crystal & symmetry & system & experiment & method & remark & result \\
\hline
AgCuCl6 & R-3 & - & - & LDA & doubtful: it relaxed to a cell whose proportions differ from the given one's by over 8% & average volume per atom 19.7 A^3/atom \\
VPt7 & Fm-3m & - & - & PET-OMat-S (machine-learned potential) & - & average volume per atom 15.4 A^3/atom \\
TiTaCr & Imma & - & - & PBEsol & - & elastic-constant Debye temperature TD 337.3 K \\
HfO2 & P42/nmc & -0.8% uniaxial strain along [110] & unstrained HfO2 (monoclinic, P21/c): smallest direct gap 5.61 eV (powder, 300 K, diffuse reflectance) & HSE12 & - & computed Eg (direct) 6.908 eV \\
FeVAs2O8F2 & P-1 & - & - & PET-OMat-S (machine-learned potential) & - & average volume per atom 13.2 A^3/atom \\
Sc3In3WO12 & R3 & - & - & PBEsol & - & average volume per atom 11.8 A^3/atom \\
GaAsO3 & R3m & - & - & MACE-MPA-0 (machine-learned potential) & doubtful: the cell is unstable against strain in DFT & single-crystal elastic constant C11 191.2 GPa; single-crystal elastic constant C12 105.5 GPa; single-crystal elastic constant C13 18.86 GPa; single-crystal elastic constant C33 103.7 GPa; single-crystal elastic constant C44 2.58 GPa \\
YWN3 & C2/c & - & - & HSE06 & - & d_min(W–first shell) 1.775 angstrom; longest W bond length in the first coordination shell 1.929 angstrom \\
Ba5LiZn4 & P4/mmm & - & - & GAM & - & average volume per atom 38.7 A^3/atom \\
KTaO3 & Pm-3m & +2% biaxial strain in the (110) plane & unstrained KTaO3 (Pm-3m): smallest direct gap 4.35 eV (single crystal, spectroscopic ellipsometry) & LDA & - & computed Eg (direct) 2.470 eV \\
Fe5PtPd3Ni & P4mm & - & - & SevenNet-l3i5 (machine-learned potential) & - & single-crystal elastic constant C44 62.00 GPa; Hill-averaged Poisson ratio 0.335; speed of sound (longitudinal, polycrystalline) 4.346 km s⁻¹; transverse sound velocity vt of the polycrystalline aggregate 2.166 km s⁻¹; elastic-constant Debye temperature TD 303.2 K \\
high-temperature La2WO6 & - & -2.25% biaxial strain parallel to (001), zero out-of-plane strain & - & PBEsol & - & total (electronic + ionic) dielectric constant 20.1 \\
YVO4 & I41/amd & -1% biaxial strain in the (100) plane & unstrained YVO4 (I41/amd): volume 13.28 Å³/atom (diffraction) & PBEsol & - & average volume per atom 12.9 A^3/atom \\
MgY2Ag & P4mm & - & - & rSCAN & doubtful: it includes the strain energy of another functional's geometry & formation energy per atom -0.12 eV per atom \\
WIr8 & I4/mmm & - & - & r2SCAN & - & computed VBM–CBM gap 0.00 eV \\
SrY3Mg4 & P4/mmm & - & - & PET-OMat-S (machine-learned potential) & - & bulk modulus K 35 GPa \\
Mo2SSeTe2 & R3m & - & - & r²SCAN+D3(BJ) & - & unit-cell parameter a 3.385 angstrom; lattice parameter c 39.78 angstrom; ρ 7.044 g/cm3; ⟨dNN⟩ 2.558 angstrom \\
YGaI2Cl2 & P-1 & +1% biaxial strain in the (001) plane & - & r²SCAN+rVV10 & - & average volume per atom 35.3 A^3/atom \\
anatase TiO2 & I41/amd & - & volume 11.36 Å³/atom (diffraction) & PBEsol & - & average volume per atom 11.3 A^3/atom \\
CaC2-type BaO2 & - & - & volume 16.33 Å³/atom (diffraction) & r2SCAN & - & average volume per atom 16.6 A^3/atom \\
ordered CuInS1.5Te0.5 & C2 & at p = 3 GPa & - & HSE06 & - & computed VBM–CBM gap 1.28 eV \\
SrCaPb & Pnma & - & volume 35.84 Å³/atom (diffraction) & PBEsol & - & average volume per atom 34.6 A^3/atom \\
C4H12Br4FeP & F-43m & -1% biaxial strain in the (001) plane & - & SevenNet-l3i5+D3(BJ) (machine-learned potential) & without LO-TO splitting & maximum zone-center phonon frequency (no LO-TO splitting) 3046 cm^-1 \\
InB2 & P6/mmm & - & - & PBEsol & - & bulk modulus K 123 GPa \\